How well do first-principles methods describe Mn3As2 (C2/m)?

Net moment
- calculated, r²SCAN: 1.657 μB/atom
- calculated, GGA-PBEsol: 1.128 μB/atom
- calculated, GGA-PBE: 1.158 μB/atom
- calculated, DFT-LDA: 1.044 μB/atom
- lab: 0.1938 μB (saturation moment per atom, magnetometry)
- lab: 0.198 μB/atom (in a field of 10 kOe, at a low temperature, by magnetometry, on a powder)